DFT results

* tetragonal Y2AuO2 (space group I4/mmm): DFT (PBEsol) elastic constant C33 145.6 GPa, elastic constant C44 17.74 GPa, Drude plasma energy (mean over directions) 4.094 eV, Drude plasma energy (in the basal plane) 4.999 eV, Drude plasma energy (along c) 0.540 eV, resistivity times mean free path, ρλ (mean over directions) 22.76 10⁻¹⁶ Ω m²
* trigonal Mg2Cd2SSe3 (space group P3m1), biaxially strained by -1% in the (11-20) plane: DFT-LDA theoretical smallest direct gap 1.087 eV
* tetragonal TiC (space group I4/mmm): HSEsol volume 9.8 Å³ per atom [expt.: TiC (Fm-3m): volume 10.13 Å³/atom (diffraction)]
* monoclinic ScGaN2 (space group Cm), -2% uniaxial strain parallel to [010]: DFT (PBEsol) theoretical smallest direct gap 1.936 eV
* cubic Hf4CO3 (space group Pm-3m): DFT (PBEsol) Poisson's ratio (Hill average) 0.343, longitudinal speed of sound in a polycrystal 4.940 km/s, transverse speed of sound in a polycrystal 2.414 km/s, elastic Debye temperature 355.8 K
* fluorite-type CoSi2 (space group Fm-3m), biaxially strained by +1% in the (110) plane: r2SCAN+rVV10 volume 12.6 Å³ per atom [expt.: unstrained CoSi2 (Fm-3m): volume 12.87 Å³/atom (diffraction)]
* orthorhombic SrHfO3 (space group Cmcm), biaxially strained by +1.5% in the (010) plane: r2SCAN meta-GGA volume 13.9 Å³ per atom
* trigonal Y3GeTe2 (space group P-3m1): HSE06 hybrid DFT theoretical band gap 0.00 eV